First-principles data

With r²SCAN, we obtain for Mn2PtAg5B2 (space group #59) an E_f of -0.20 eV per atom.
Calculations on BiAl3O6 (space group #147) with r2SCAN+rVV10 yield a bulk modulus of 72 GPa.
With r²SCAN, we obtain for NaAlC4 (space group #134) a density ρ of 1.57 g/cm^3, an E_hull (compound itself excluded from the hull) of 333 meV per atom and an atomisation energy per atom of 5.59 eV per atom.
With r2SCAN+D4, we obtain for YNbN2I2 (space group #11) a density ρ of 5.05 g/cm^3.
With G0W0 from r2SCAN, we obtain for LiZrNF2 (space group R3m) (start: r²SCAN) a lowest direct Eg^QP (G0W0 from r2SCAN) of 5.98 eV and a difference between the direct and fundamental band gaps (G0W0 from r2SCAN) of 0.51 eV.
With r²SCAN, we obtain for NbVP (space group #62) a density ρ of 6.94 g/cm^3, an E_hull (compound itself excluded from the hull) of -87 meV per atom, an atomisation energy per atom of 5.82 eV per atom and an electronic DOS g(EF) of 0.60 per eV per atom.
Calculations on RhTaO4 (space group Cmmm) with r²SCAN yield a magnetization M of 0.00 μ_B/atom.
With r2SCAN+rVV10, we obtain for Na4HgSb2 (space group #166) an E_f of -0.44 eV per atom.
Calculations on boron subarsenide (space group #166) with r²SCAN yield a magnetization M of 0.00 μ_B/atom.
Calculations on RbYSe2 (space group #166) with r2SCAN+rVV10 yield a volume per atom of 30.2 A^3/atom.
Calculations on ThMn12-type YCo12 with r²SCAN yield an E_f of -0.04 eV per atom.
Calculations on MnTlSb (space group #129) with r²SCAN yield a volume per atom of 28.2 A^3/atom.
Calculations on aluminium orthophosphate (space group #21) with r²SCAN yield a density ρ of 1.50 g/cm^3, an E_hull (compound itself excluded from the hull) of 33 meV per atom and an atomisation energy per atom of 5.88 eV per atom. In the lab, AlPO4 (berlinite, P3121) shows a density of 2.62 g/cm³ (298 K).
With r2SCAN+U fit to orders, Monte Carlo, we obtain for SrCrF6 (space group C2/m) a Curie temperature from energy mapping of 6 K.
Calculations on Mn(HCO3)2 (space group P21/c) with r2SCAN+U+rVV10 yield a density ρ of 2.77 g/cm^3 and an E_hull (compound itself excluded from the hull) of 12 meV per atom.
Calculations on Hf7Ti2P (space group #187) with r²SCAN yield a volume per atom of 20.6 A^3/atom.
Calculations on Cu6CrO8Cl (space group #225) with r²SCAN yield a volume per atom of 11.2 A^3/atom.
With r2SCAN+U, we obtain for Sr9FeO10 (space group #47) a magnetization M of 0.00 μ_B/atom.
Calculations on ReMn2 (space group P63/mmc) with PBE yield a theoretical bandgap energy of 0.00 eV.
With r2SCAN+U, we obtain for CsMn2F6 (space group #74) a density ρ of 3.97 g/cm^3 and an E_hull (compound itself excluded from the hull) of 0 meV per atom.
With r²SCAN, we obtain for CsCr2F6 (space group #74) an E_f of -3.03 eV per atom.
Calculations on NaFeCr4Se8 (space group F-43m) with r²SCAN yield a conduction-band-edge exchange splitting ΔEex of 1.28 eV.
With r²SCAN, we obtain for Nb4MoFeB2 (space group #140) a magnetization M of 0.00 μ_B/atom.
Calculations on sodium tetrahydridogallate (space group #63) with r²SCAN yield a bulk modulus of 12 GPa.
Calculations on Ba2ScSbO6 (space group Fm-3m) with PBE yield a volume per atom of 14.2 A^3/atom.
With r²SCAN, we obtain for lead nickelate (space group #62) a magnetization M of 0.00 μ_B/atom.
With PBE, we obtain for SmFe2SiC (space group #63) (spin polarization neglected) (remark: 4f levels left out) a theoretical bandgap energy of 0.00 eV.
With r²SCAN, we obtain for Hf2Pd2Hg (space group #127) a magnetization M of 0.00 μ_B/atom.
Calculations on La2In3Sn3 (space group Pmmm) with r²SCAN yield a magnetization M of 0.00 μ_B/atom.
With r2SCAN linear response, Monte Carlo, we obtain for Lu2Fe3Co (space group R-3m) (transition: Curie) a Curie point from linear-response theory of 1332 K.
With HSE06, on the structure from r2SCAN+rVV10, of the electrons alone, at long wavelengths, we obtain for SrLaTcN4 (space group #4) a n (HSE06) of 2.263 and an optical birefringence from the HSE06 hybrid functional of 0.225.
With HSE06, we obtain for silver bismuth sulphide (space group #58) a theoretical bandgap energy of 0.79 eV. When AgBiS2 (alloy, Fm-3m) is measured, the band gap is 0.98 eV (295 K, UV-Vis-NIR absorption).